First-principles data

## gallium nitride, uniaxially strained by -3% along [0001]
DFT-LDA results
calculated E<sub>g</sub>: 2.01 eV
measured: unstrained GaN (wurtzite, P63mc): band gap = 3.4 eV (optical)

## half-Heusler SnCoV
PET-OMat-S (machine-learned potential) results
arithmetic mean of the Voigt and Reuss shear moduli: 45.58 GPa
VRH Young's modulus: 123.2 GPa
elastic stiffness coefficient c<sub>11</sub>: 241.2 GPa
elastic stiffness coefficient c<sub>12</sub>: 86.49 GPa
elastic stiffness coefficient c<sub>44</sub>: 31.51 GPa
Poisson's ratio (Hill): 0.351

## half-Heusler SnAuMg in F-43m, no. 216
GGA-PBEsol results
mean atomic volume: 22.0 Å³/atom
measured: volume = 21.95 Å³/atom (diffraction)

## KNa3O2 in Pn-3m
GGA-PBE results
ΔE<sub>f</sub>: -1.08 eV atom⁻¹

## antifluorite sodium oxide, uniaxially strained by -1% along [001]
GGA-PBEsol results
minimum optical phonon frequency ω<sub>min</sub> at the Γ point (imaginary modes negative): 238.7 1/cm
mean phonon thermal conductivity κ<sub>ph</sub> at a temperature of 300 K: 8.387 W/(m K)
κ<sub>ph</sub>(300 K) perpendicular to the c axis: 8.501 W/(m K)
lattice thermal conductivity κ<sub>L</sub> along c at 300 K: 8.160 W/(m K)
average κ<sub>L</sub> at 300 K (isotopically pure): 8.388 W/(m K)

## tetragonal carbon dioxide in I-42d, no. 122
PBEsol on HSE06 bands+SOC results
isotropically averaged electron mobility μ<sub>e</sub> at 300 K: 227.8 cm²/Vs
electron mobility (⊥ c, 300 K): 148.0 cm²/Vs
electron mobility along the c axis at 300 K: 387.2 cm²/Vs

## 2H-SnS2 in P-3m1, -2% biaxial strain in the (0001) plane
PBE+D3(BJ) results
electron band mass: 0.38 m₀

## trigonal Al<sub>2</sub>GaN<sub>3</sub> in P3m1, no. 156
GGA-PBEsol results
mean atomic volume: 10.8 Å³/atom